indium gallium antimonide (InGa$_{4}$Sb$_{5}$) (I-4), Si atom occupying a Ga lattice site, 1 in every 12 substituted
functional: DFT (PBEsol)
remark: doubtful
substitution energy: 1.16 eV

MnGeS$_{4}$ (C2/m), ultrathin sheet, 2-layer-thick film
functional: r2SCAN+rVV10
density of states within about 0.2 eV of the Fermi level: 0.156 states/eV per atom
spin polarisation near the Fermi level: 29.27 %
largest spin moment on one atom: 3.068 μB

mercury zinc telluride (Hg$_{3}$Zn$_{2}$Te$_{5}$) (Cm), Bi atom occupying a Te lattice site (site 4 of 5), 1 in every 15 substituted
functional: r2SCAN+D3(BJ)
calculated gap between filled and empty levels: 0.000 eV

Sn$_{3}$TaS$_{4}$Se$_{4}$ (P2/m), I atom occupying a Se lattice site (next to 3 Sn), 1 in every 8 substituted
functional: HSE12s
density of states within about 0.4 eV of the Fermi level: 0.227 states/eV per atom

SmCa$_{4}$B$_{3}$O$_{10}$ (Cm)
functional: SCAN+rVV10
largest spin moment on one atom: 4.925 μB

SmAgPb (P63mc), (10-10) surface, 4.2 Å film
functional: DFT (PBEsol)
remark: doubtful
density of states within about 0.2 eV of the Fermi level: 4.455 states/eV per atom

RbAgHgTe2 (C2/m), (100) surface, 13.7 Å film
functional: r2SCAN meta-GGA
mean distance to the nearest neighbour: 2.953 Å
distance between the film's outermost nuclei: 11.20 Å
shortest distance between two atoms: 2.761 Å

TaLa$_{2}$N$_{3}$O(1 0 0) surface (Immm), 7.9 Å thick
functional: r2SCAN+rVV10
calculated band gap: 1.38 eV

TaNb2Ge6 (C222), (001) surface, 13.5 Å film
functional: BEEF-vdW
density of states within about 0.2 eV of the Fermi level: 0.660 states/eV per atom

merenskyite (palladium ditelluride), Hf atom occupying a Pd lattice site, 1 in every 9 substituted
functional: HSE06 hybrid DFT
remark: doubtful: it includes the strain energy of another functional's geometry
substitution energy: -0.28 eV

Sr2MgS3 (P-3m1)
functional: HSE06 hybrid DFT
volume: 23.9 Å³/atom

δ′-dititanium nitride(1 0 1) surface, 7.4 Å thick
functional: HISS
remark: doubtful: it includes the strain energy of another functional's geometry
surface energy: 2.76 J/m2

SnTi$_{4}$C$_{2}$Se(11-20) surface (P-6m2), 8.0 Å thick
functional: vdW-DF3-opt2
work function: 4.16 eV

strontium nickel germanide (SrNi$_{2}$Ge) (P6$_{3}$/mmc), Cu atom occupying a Ni lattice site, 1 in every 16 substituted
functional: HSE06 hybrid DFT
density of states within about 0.4 eV of the Fermi level: 0.415 states/eV per atom

vanadium tantalum oxide (VTaO$_{4}$) (P2$_{1}$/c), (0 0 1) surface plane, 10.0 Å thick
functional: DFT (PBEsol)
density of states within about 0.2 eV of the Fermi level: 0.246 states/eV per atom
spin polarisation near the Fermi level: 99.95 %
largest spin moment on one atom: 1.609 μB

barium strontium copper oxide (BaSr$_{3}$Cu$_{2}$O$_{6}$) (C2)
functional: DFT (PBEsol)
remark: doubtful: it relaxed to a cell whose proportions differ from the given one's by over 8%
volume: 14.9 Å³/atom

Al$_{2}$Ag$_{2}$S$_{3}$Se (C2)
functional: r2SCAN meta-GGA
calculated widest gap near the Fermi level: 2.306 eV
calculated gap between filled and empty levels: 2.306 eV

MgRbSbBr$_{6}$ (P312)
functional: PET-OMat-S (machine-learned potential)
shear modulus (Hill average): 4.70 GPa
Young's modulus (Hill average): 12.44 GPa
elastic constant C11: 24.77 GPa
elastic constant C12: 13.06 GPa
elastic constant C13: 7.75 GPa
elastic constant C33: 11.04 GPa

rubidium chloride (RbCl$_{3}$) (R-3m)
functional: PBEsol+D3
remark: doubtful
calculated widest gap near the Fermi level: 3.005 eV

manganese vanadium boride (MnVB$_{6}$) (Cm)
functional: revTPSS
remark: doubtful: it includes the strain energy of another functional's geometry
formation energy: -0.40 eV/atom

CoI$_{2}$O$_{6}$(1 0 0) surface (P2$_{1}$), 10.8 Å thick
functional: HSE06 hybrid DFT
calculated band gap: 3.78 eV
experimental value: bulk CoI2O6 (P21): band gap 3.7 eV (powder, optical absorption edge)

zirconium tin telluride (Zr$_{3}$SnTe$_{8}$) (P6$_{3}$mc), neutral interstitial Sn, relative to the pure elements, supercell of 24 atoms
functional: HSE06 hybrid DFT
remark: doubtful: it includes the strain energy of another functional's geometry
formation energy: -1.17 eV

Ga$_{3}$AlAu$_{2}$Rh$_{4}$Mn$_{2}$Ti$_{4}$ (Fmm2)
functional: r2SCAN meta-GGA
density of states within about 0.4 eV of the Fermi level: 0.391 states/eV per atom
energy of mixing from Ti2MnRh2AuGa2 and Ti2MnRh2AuAl2 in the P-4m2 structure: -0.498 meV/atom

intermetallic Ca$_{4}$Zn$_{3}$Cu$_{3}$Al$_{2}$ (Pm)
functional: r2SCAN+D4
remark: doubtful
energy of mixing from Ca2Zn3Al and Ca2Cu3Al in the P63/mmc structure: -0.284 meV/atom

CrAlF6 (P-31c), neutral F vacancy, 48-atom cell, from the pure elements
functional: HSE06 hybrid DFT
remark: doubtful: it includes the strain energy of another functional's geometry
formation energy: 4.82 eV

VCrMnGe (F-43m)
functional: r2SCAN meta-GGA
remark: doubtful
density of states within about 0.2 eV of the Fermi level: 0.516 states/eV per atom
mean Fermi velocity: 2.593 10⁵ m/s
spin polarisation near the Fermi level: -99.82 %
largest spin moment on one atom: 1.802 μB

cobalt titanium germanide (CoTi$_{2}$Ge$_{2}$) (P4/mbm)
functional: SOGGA
density of states within about 0.2 eV of the Fermi level: 0.586 states/eV per atom

MgPb2S2Se (I4/mmm), Sb substituting for Se, 1 in 5
functional: DFT (PBEsol)
remark: doubtful
net spin moment of the cell: 0.493 μB
largest spin moment on one atom: 0.073 μB

In$_{2}$AsSb (Pm), neutral vacant In site (site 3 of 6), periodic cell with 24 atoms
functional: r2SCAN meta-GGA
mean outward shift of the defect site's first shell of neighbours: -0.538 Å
largest shift of a host atom: 1.555 Å

TaWMo2C4 (P3m1), P substituting for C (next to 3 Ta and 3 W), 1 in 16
functional: r2SCAN meta-GGA
lattice constant a: 2.961 Å
lattice constant c: 11.49 Å
mean distance from the doped site to its 6 nearest neighbours: 2.346 Å
change in volume per atom: 2.593 %

ReSi$_{5}$N$_{8}$ (P1), pair in the far arrangement
functional: r2SCAN meta-GGA
remark: doubtful: the reference from which the result counts may be unsound
interaction energy of the pair (negative for attraction): 0.314 eV

titanium zinc germanide (Ti$_{2}$ZnGe$_{3}$) (Amm2), (0 1 0) surface plane, 7.3 Å thick
functional: AM05
remark: doubtful: the cells may differ in a second way, such as a distortion that only some of them made, so their differences needn't come from the stated change
density of states within about 0.2 eV of the Fermi level: 0.684 states/eV per atom